At the PBE0 level, 2H-WSe₂ (-0.75% biaxial strain in the (0001) plane) shows a calculated electronic band gap of 2.2 eV. In the lab, unstrained WSe2 (layered bulk crystal, P63/mmc) shows a band gap of 1.32 eV (scanning tunnelling spectroscopy).

At the r2SCAN level, AlGaLa₂O₆ (space group R-3) shows a V/N of 11 Å³ per atom.

At the PBE level, beta-GaN (at 1.5 GPa) shows a calculated electronic band gap of 1.5 eV. As measured, GaN (zincblende, F-43m) at ambient pressure has a band gap of 3.24 eV (300 K, direct).

At the r2SCAN level, Ni3Fe (space group Fm-3m) (remark: doubtful: it includes the strain energy of another functional's geometry) shows an enthalpy of formation of 0.0 eV/atom.